Cs2PoI6 in Fm-3m by TM => computed minimum vertical band gap 1.913 eV
lead metastannate (PbSnO3) in R-3, (11-20) face, film thickness 5.5 Å by HSE06 => computed minimum vertical band gap 4.122 eV; vs observed: bulk PbSnO3 (Fd-3m): band gap = 2.8 eV (powder, UV-vis diffuse reflectance)
Sn2ZrS6 in P-31m, freestanding sheet, 1 ML by rVV10 => computed minimum vertical band gap 0.934 eV
PbAg2Br4 in C2/m by HISS => computed minimum vertical band gap 4.003 eV, harmonic average of the effective mass of holes over crystal directions 1.660 m_e
Pd3K2Te4(001) surface in Fmmm, film thickness 6.7 Å by HSEsol => computed minimum vertical band gap 1.508 eV
SrLiP(11-20) surface in P6_3/mmc, film thickness 6.5 Å by TASK => computed minimum vertical band gap 2.178 eV
Mg2CaP2O8 in P-3 by HISS => computed minimum vertical band gap 7.809 eV
Mg2Ba3As4(010) surface in C2/m, film thickness 4.5 Å by HSEsol => computed minimum vertical band gap 1.047 eV
Al2GaN3 in I-4m2 by HISS => computed minimum vertical band gap 5.524 eV; vs observed: Al2GaN3 (alloy, P63mc): band gap = 4.87 eV (film, optical transmittance and reflectance)
chalcopyrite cadmium silicon diphosphide by HISS+SOC => computed minimum vertical band gap 2.278 eV; vs observed: smallest direct gap = 2.71 eV (300 K, reflectance spectra)
RbAlO2 in I-42d, (110) surface, 4.0 Å film by HSE12s => computed minimum vertical band gap 4.099 eV
Cs2PdTe2 in Immm by HSEsol+SOC => computed minimum vertical band gap 1.997 eV
wolframite-type gallium orthoniobate by HISS+SOC => computed minimum vertical band gap 5.753 eV
AlSc6N7(100) surface in C2/m, film thickness 9.8 Å by HSE06 => computed minimum vertical band gap 2.152 eV
CsBr3 in R-3m by r2SCAN+D3(BJ)-ATM+SOC => computed minimum vertical band gap 2.538 eV
caesium peroxide (CsO) in Cmce, (110) face, film thickness 10.6 Å by HSE06 => computed minimum vertical band gap 2.027 eV